First-principles data

crystal	space group	system	expt.	theory	remark	result
NbWO5	Pmmm, orthorhombic	-	-	PBEsol	doubtful	volume 13.4 Å³ per atom
PbSi4C5	I-4	-	-	PBEsol	-	electron effective mass 0.34 electron masses
β-copper(I) aluminate	-	-	-	PBEsol	-	electron effective mass 0.62 electron masses
Al3PAs2	Imm2, orthorhombic	-	-	GFN1-xTB (tight binding)	-	shear modulus (Hill average) 31.83 GPa; Young's modulus (Hill average) 82.66 GPa; Poisson's ratio (Hill average) 0.298; Vickers hardness (empirical estimate) 4.807 GPa; longitudinal speed of sound in a polycrystal 5.733 km/s; transverse speed of sound in a polycrystal 3.074 km/s
LiBaBi	P-62m	+2% uniaxial strain along [0001]	-	HSE06@PBE	-	calculated band gap 1.12 eV
NbSe2	P63/mmc	at 1 GPa	NbSe2 (P63/mmc) at ambient pressure: volume 21.44 Å³/atom (diffraction)	PBE+D3(BJ)	-	volume 20.2 Å³ per atom
WMo3S4Se4	Cm, monoclinic	-	-	MACE-MPA-0+D3(BJ) (machine-learned potential)	-	volume 19.0 Å³ per atom
L12 PdCu3	Pm-3m	-	-	PBEsol	doubtful	density of states at the Fermi level 0.404 states/eV per atom; mean Fermi velocity 6.750 10⁵ m/s
Pt2GaSb	Pmn21	-	-	PBEsol	-	lattice constant a 3.824 Å; lattice constant b 6.006 Å; lattice constant c 6.158 Å; density 13.66 g/cm³; mean distance to the nearest neighbour 2.583 Å
HfTaAlC	P-3m1, trigonal	-1.2% uniaxial deformation along [0001]	-	PBE	-	mean transverse strain 0.295 %
Tl2Ga2SeSTe2	-	sheet	-	HSE06+D3(BJ)	doubtful	electron affinity 3.83 eV
Hf2Ti3N5	I4/mmm	-	-	PBE	-	volume 10.6 Å³ per atom
ordered Sn0.125Si0.375Ge0.5	P-43m, cubic	-	-	PBEsol	without LO-TO splitting	highest zone-center phonon 385 cm⁻¹
MoFeNi2P2	Amm2, orthorhombic	-	-	PBE	-	density of states within about 0.4 eV of the Fermi level 0.631 states/eV per atom; spin polarisation near the Fermi level -32.96 %; largest spin moment on one atom 1.970 μB
Co4Cu3Al7	P3m1, trigonal	+1.6% uniaxial deformation along [11-20]	-	MACE-MPA-0 (machine-learned potential)	-	energy relative to the unstrained cell 1.137 meV/atom; uniaxial stress, positive in tension 1.677 GPa
Hf2S3Se	-	sheet	-	RPBE	-	ionization energy 6.06 eV